Calculated properties

DFT (PBEsol) gives In4AsN3 (P-43m) a lattice constant a of 5.254 Å.

DFT (PBE) predicts that Sb substituting for Te (next to 6 Pb) in EuPb3Te4 (Pm-3m) (6.25% Sb) has a lattice constant a of 6.565 Å, a mean distance from the doped site to its 6 nearest neighbours of 3.188 Å and a change in volume per atom of -0.433 %.

DFT (PBE) predicts that a vanadium dopant on a tungsten site in MoWGe2Si2 (P4mm) (sublattice concentration 1/4) has a lattice constant a of 3.273 Å, a lattice constant c of 8.085 Å, a mean distance from the doped site to its 10 nearest neighbours of 2.654 Å and a change in volume per atom of -0.556 %.

DFT (PBE) predicts that a two-dimensional structure of Pb3Si2C3 has a lattice constant a of 3.285 Å and a height between the outermost atoms of 11.98 Å.

rev-vdW-DF2 gives a bismuth dopant on a tellurium site (BiTe) (next to 6 Ge) in Ge2As2Te5 (P-3m1) (dopant: Bi, 5%) a lattice constant a of 4.141 Å, a lattice constant c of 16.63 Å, a mean distance from the doped site to its 6 nearest neighbours of 2.958 Å and a change in volume per atom of -0.540 %.

r²SCAN+D3(BJ) gives Cl substituting for S (site 3 of 4) in HfSnS4 (P3m1) (1 in 16) a lattice constant a of 3.631 Å, a lattice constant c of 11.88 Å, a mean distance from the doped site to its 3 nearest neighbours of 2.653 Å and a change in volume per atom of -0.593 %.

DFT (PBE) predicts that Sc substituting for Zr in HfZr (P-6m2) (1 in 18) has a lattice constant a of 3.218 Å, a lattice constant c of 5.110 Å, a mean distance from the doped site to its 12 nearest neighbours of 3.189 Å and a change in volume per atom of -0.023 %.

PBE+D3(BJ) gives MoWSe2S2 (P3m1) a lattice constant a of 3.214 Å and a lattice constant c of 12.44 Å.

DFT (PBEsol) gives a silicon dopant on a germanium site (SiGe) (next to 1 Au, 3 Pt and 6 Zn) in PtAuZn2Ge2 (platinum gold zinc germanide) (R3m) (sublattice concentration 1/8) a lattice constant a of 4.195 Å, a lattice constant c of 20.98 Å, a mean distance from the doped site to its 10 nearest neighbours of 2.787 Å and a change in volume per atom of -0.770 %.

PBE+D3(BJ) gives an arsenic dopant on a tellurium site (AsTe) (site 1 of 2) in GaIn3Te2Se2 (P3m1) (sublattice concentration 1/8) a lattice constant a of 4.112 Å, a lattice constant c of 16.78 Å, a mean distance from the doped site to its 3 nearest neighbours of 2.613 Å and a change in volume per atom of -1.939 %.

DFT (PBEsol) gives a germanium dopant on an antimony site (GeSb) (site 2 of 3) in a sheet of BiSb3Se2Te4 (sublattice concentration 1/6) a lattice constant a of 4.145 Å, a lattice constant b of 7.185 Å, a height between the outermost atoms of 7.130 Å, a mean distance from the doped site to its 6 nearest neighbours of 2.882 Å and a change in area per atom of -1.794 %.

DFT (PBEsol) gives a chlorine dopant on a tellurium site (ClTe) in PbCdTe2 (lead cadmium telluride) (R-3m) (sublattice concentration 1/14) a lattice constant a of 4.416 Å, a lattice constant c of 21.16 Å, a mean distance from the doped site to its 6 nearest neighbours of 3.188 Å and a change in volume per atom of 0.266 %.

DFT (PBEsol) gives Hg substituting for Ga (site 1 of 4) in InGa4As5 (R3m) (1 in 16) a lattice constant a of 4.066 Å, a lattice constant c of 50.15 Å, a mean distance from the doped site to its 4 nearest neighbours of 2.583 Å and a change in volume per atom of 0.710 %.

DFT (PBEsol) gives a thin (100)-oriented layer of CoGe (cobalt germanide) (thickness ≈ 11 Å) a lattice constant a of 3.711 Å, a lattice constant b of 4.864 Å, a mean distance to the nearest neighbour of 2.341 Å and a height between the outermost atoms of 10.05 Å.

DFT (PBE) predicts that an antimony dopant on a lead site (SbPb) in PbSiGe2 (Pmm2) (sublattice concentration 1/8) has a lattice constant a of 4.199 Å, a lattice constant b of 4.269 Å, a lattice constant c of 6.077 Å, a mean distance from the doped site to its 4 nearest neighbours of 2.678 Å and a change in volume per atom of 0.162 %.

DFT (PBEsol) gives In substituting for B (site 1 of 3) in B3Al4NAs6 (Cm) (1 in 9) a lattice constant a of 6.323 Å, a lattice constant b of 3.650 Å, a lattice constant c of 21.50 Å, a mean distance from the doped site to its 4 nearest neighbours of 2.579 Å and a change in volume per atom of 3.569 %.

DFT (PBE) gives a sodium dopant on a lithium site (NaLi) in LiF2H (R-3m) (sublattice concentration 1/16) a lattice constant a of 3.077 Å, a lattice constant c of 13.30 Å, a mean distance from the doped site to its 6 nearest neighbours of 2.254 Å and a change in volume per atom of 2.597 %.

DFT (PBE) predicts that Sn substituting for Al in Pt2CuAl (P4/mmm) (25% Sn) has a lattice constant a of 4.007 Å, a lattice constant c of 3.630 Å, a mean distance from the doped site to its 12 nearest neighbours of 2.792 Å and a change in volume per atom of 3.342 %.

DFT (PBEsol) predicts that a zinc dopant on a gallium site (ZnGa) in hexagonal GaP (dopant: Zn, 5.56%) has a lattice constant a of 3.821 Å, a lattice constant c of 6.328 Å, a mean distance from the doped site to its 4 nearest neighbours of 2.334 Å and a change in volume per atom of -0.317 %.

DFT (PBE) predicts that Zn5S2SeTe2 (Imm2) has a lattice constant a of 4.116 Å, a lattice constant b of 4.117 Å, a lattice constant c of 28.70 Å, a density of 4.953 g/cm³, a mean distance to the nearest neighbour of 2.490 Å and a shortest distance between two atoms of 2.405 Å.

DFT (r2SCAN) gives an arsenic dopant on a silicon site (AsSi) in TiGeSi (F222) (sublattice concentration 1/12) a lattice constant a of 4.914 Å, a lattice constant b of 8.454 Å, a lattice constant c of 8.647 Å, a mean distance from the doped site to its 10 nearest neighbours of 2.760 Å and a change in volume per atom of 0.570 %.

DFT (PBE) predicts that a phosphorus dopant on an arsenic site (PAs) (site 2 of 5) in Ga3In3As5Sb (Cm) (sublattice concentration 1/15) has a lattice constant a of 14.10 Å, a lattice constant b of 4.248 Å, a lattice constant c of 12.14 Å, a mean distance from the doped site to its 4 nearest neighbours of 2.508 Å and a change in volume per atom of -0.688 %.

PBE+D3(BJ) predicts that an indium dopant on a platinum site (InPt) in ZrPtSe4 (zirconium platinum selenide) (P-3m1) (sublattice concentration 1/4) has a lattice constant a of 3.754 Å, a lattice constant c of 11.25 Å, a mean distance from the doped site to its 6 nearest neighbours of 2.703 Å and a change in volume per atom of 2.932 %.

DFT (r2SCAN) predicts that KO3Br (R3m) has a lattice constant a of 5.953 Å, a lattice constant c of 8.268 Å, a density of 3.279 g/cm³, a mean distance to the nearest neighbour of 1.907 Å and a shortest distance between two atoms of 1.665 Å. In the lab, it shows a = 6.01, c = 8.162 Å (295 K, powder X-ray diffraction) and a density of 3.27 g/cm³.